Computed values

wolframite-type nickel(II) molybdate
functional: HSEsol
remark: not the ground state
volume: 10.3 Å³ per atom

Ga$_3$Al$_2$P$_2$Sb$_3$ (R3m, #160)
functional: r2SCAN
volume: 25.3 Å³ per atom

AuSn (I4/mmm, #139)
functional: PBEsol
volume: 22.7 Å³ per atom
observed: AuSn (P63/mmc): volume = 22.35 Å³/atom (diffraction)

Cs$_2$Rb$_2$BeAsP (R3m, #160), (0001)-plane biaxial strain: +0.75%
functional: PET-OMat-S (machine-learned potential)
volume: 41.3 Å³ per atom

In$_4$AlP$_2$Sb$_3$ (R3m, #160)
functional: PBEsol
volume: 29.7 Å³ per atom

Sr$_6$SnPbNF (F-43m, #216)
functional: SevenNet-0 (machine-learned potential)
volume: 29.8 Å³ per atom

K$_2$Na$_2$OSe (P4mm, #99)
functional: TM
volume: 22.1 Å³ per atom

Ba2Ag3Ga (Pmm2)
functional: MACE-MPA-0 (machine-learned potential)
volume: 30.2 Å³ per atom